Simulation summary

ScAsO4·2H2O (space group P21/c) by r2SCAN meta-GGA => electronic permittivity by r2SCAN 2.78
K2Te (space group Fm-3m) by r2SCAN meta-GGA => electronic permittivity by r2SCAN 3.23
silver tungsten selenide (Ag₂WSe₄) (space group I4̄2m) by r2SCAN meta-GGA => electronic permittivity by r2SCAN 6.93
chalcopyrite MgSiN₂ (space group I4̄2d) by r2SCAN meta-GGA => electronic permittivity by r2SCAN 4.16
α-ZrNCl by r2SCAN meta-GGA => electronic permittivity by r2SCAN 5.00 [experimental value: ZrNCl (R-3m): electronic permittivity = 5 (in the basal plane, optical reflectivity)]
elpasolite Cs₂NaYBr₆ by r2SCAN meta-GGA => electronic permittivity by r2SCAN 2.97
Rb2PtCl6 (space group Fm-3m) by r2SCAN meta-GGA => electronic permittivity by r2SCAN 3.26
CaTaO2N (space group P212121) by r2SCAN meta-GGA => electronic permittivity by r2SCAN 6.23
high-temperature monoclinic BiPO₄ by r2SCAN meta-GGA => electronic permittivity by r2SCAN 3.79
CaSn2I6 (space group R-3m) by r2SCAN meta-GGA => electronic permittivity by r2SCAN 5.38
cesium copper scandium chloride (Cs₂CuScCl₆) (space group Fm3̄m) by r2SCAN meta-GGA => electronic permittivity by r2SCAN 3.76
Si₂SeS₃ (space group C2) by r2SCAN meta-GGA => electronic permittivity by r2SCAN 5.07
calcium magnesium selenide (CaMg₃Se₄) (space group P3m1) by r2SCAN meta-GGA => electronic permittivity by r2SCAN 4.44
YBiTeSe₂ (space group R3m) by r2SCAN meta-GGA => electronic permittivity by r2SCAN 10.65
Na₇O₂Cl₃ (space group I4/mmm) by r2SCAN meta-GGA => electronic permittivity by r2SCAN 2.57
Rb2BaOsO6 (space group Fm-3m) by r2SCAN meta-GGA => electronic permittivity by r2SCAN 3.87
Zr3N2Se2Br2 (space group P-3m1) by r2SCAN meta-GGA => electronic permittivity by r2SCAN 7.77
lithium tantalum tungsten oxide (LiTaWO₆) (space group R3) by r2SCAN meta-GGA => electronic permittivity by r2SCAN 3.94
Rb₂GeBr₆ (space group Fm3̄m) by r2SCAN meta-GGA => electronic permittivity by r2SCAN 3.59
Zn₂P₂S₆ (space group C2/m) by r2SCAN meta-GGA => electronic permittivity by r2SCAN 6.05
LiPbOCl (space group C2/m) by r2SCAN meta-GGA => electronic permittivity by r2SCAN 3.69
lithium thallium aluminum fluoride (LiTl₂AlF₆) (space group Fm3̄m) by r2SCAN meta-GGA => electronic permittivity by r2SCAN 3.00
(NH₄)₂(Br₃)Br (space group P4̄2m) by r2SCAN meta-GGA => electronic permittivity by r2SCAN 3.47
PTeO3F3 (space group P41) by r2SCAN meta-GGA => electronic permittivity by r2SCAN 2.26